Calculated properties

[HSE06] Ti6Ga2Se in Fm-3m: bulk elastic modulus = 116 GPa
[r2SCAN+rVV10] Ta₂Sn₃S₃Se₇ in P3m1: a = 3.659 Å, length of lattice vector c = 30.77 Å, density = 6.363 g/cm³, avg. NN distance rNN = 2.621 Å
[PBEsol] Zr₅Ru₄Co in P4/mmm, at 6 GPa: mean atomic volume = 16.1 Å³/atom
[WC] Ba₃Ga₄Ge₂ in C2/m: mean density of states in a window of roughly ±0.2 eV centred on EF = 0.423 states/eV per atom
[Tersoff (force field)] SiO2 in P1, +1% uniaxial strain along [100]: mean atomic volume = 18.7 Å³/atom [experiment: unstrained SiO2 (P1): volume = 14.74 Å³/atom (diffraction)]
[PBEsol] Sr₂NiSi₃ in P-62m: mean density of states in a window of roughly ±0.4 eV centred on EF = 0.354 states/eV per atom
[PBEsol] Fe₃Ni₂ in P-3m1: a = 3.855 Å, length of lattice vector c = 4.772 Å, density = 7.705 g/cm³, avg. NN distance rNN = 2.332 Å
[HSE06] TiNiCu₄Al₂ in Pmmm, +2% biaxial strain in the (010) plane: mean atomic volume = 13.2 Å³/atom